Sr2N (R-3m): calculated and measured properties

Density. Experiment gives 3.547 g/cm³ (X-ray). Calculations give 3.652 g/cm³ with PBEsol, 3.52 g/cm³ with r2SCAN, 3.656 g/cm³ with PBE+D3(BJ), 3.66 g/cm³ with vdW-DF-cx, 3.584 g/cm³ with r2SCAN+D3(BJ), 3.509 g/cm³ with PBE, 3.57 g/cm³ with r2SCAN+rVV10, 3.64 g/cm³ with optB86b-vdW and 3.63 g/cm³ with rev-vdW-DF2.

Lattice constant a. Measurements give 3.857 Å (anti-CdCl2 type, neutron powder diffraction) and 3.85 Å. Calculations give 3.821 Å with r2SCAN+D3(BJ), 3.819 Å with rev-vdW-DF2, 3.841 Å with r2SCAN, 3.798 Å with PBEsol, 3.814 Å with PBE+D3(BJ) and 3.85 Å with PBE.

Bulk modulus. In the lab it is 33 GPa (synchrotron powder XRD in a diamond-anvil cell at room temperature). Calculations give 27 GPa with r2SCAN, 25.86 GPa with PBE, 28 GPa with r2SCAN+rVV10, 27.49 GPa with PBEsol and 15.29 GPa with PET-OMAD-S (machine-learned potential).

Lattice constant c. Measurements give 20.696 Å (anti-CdCl2 type, neutron powder diffraction). Calculations give 20.67 Å with PBEsol, 20.47 Å with PBE+D3(BJ), 20.93 Å with PBE, 20.8 Å with r2SCAN+D3(BJ), 20.62 Å with rev-vdW-DF2 and 21.05 Å with r2SCAN.